C, sheet; GGA-PBE; a 2.466 Å; ⟨d_NN⟩ 1.424 Å; distance between the outermost atomic planes 0.000 Å; shortest C nearest-neighbour distance 1.424 Å; longest C bond length in the first coordination shell 1.424 Å
W2Hf2S7Se (Pm), on the lattice of W2Mo2S7Se; GGA-PBE; near-Fermi-level density of states (DOS, window half-width ≈ 0.4 eV) 0.487 states/eV per atom
cadmium telluride, 1 GPa; DFT-LDA; atomic volume 32.5 Å³/atom; vs expt.: CdTe (F-43m) at ambient pressure: volume 34.01 Å³/atom (diffraction)
CoNiGeSi (Pm), +2% biaxial strain in the (001) plane; DFT-LDA; near-Fermi-level density of states (DOS, window half-width ≈ 0.4 eV) 0.406 states/eV per atom; strain energy E_s 8.837 meV/atom; average of the two in-plane principal stresses (tension taken as positive) 5.705 GPa
GeBi4Te7 (P-3m1, no. 164), 4 GPa; DFT-LDA; calculated lowest direct bandgap 0.214 eV; vs expt.: GeBi4Te7 (P-3m1) at ambient pressure: band gap 0.22 eV (0 K)
Cd2SeTe (R3m), -3.6% biaxial strain in the (0001) plane; GGA-PBEsol; average of the two in-plane principal stresses (tension taken as positive) -2.911 GPa
InAl3 (Pm-3m, no. 221), +1.5% equibiaxial strain in (111); MACE-MPA-0 (machine-learned potential); strain energy E_s 1.412 meV/atom; average of the two in-plane principal stresses (tension taken as positive) 0.743 GPa
ZrTiN2 (P-6m2, no. 187), constrained to the HfZrN2 lattice; GGA-PBE; calculated band-gap energy 0.00 eV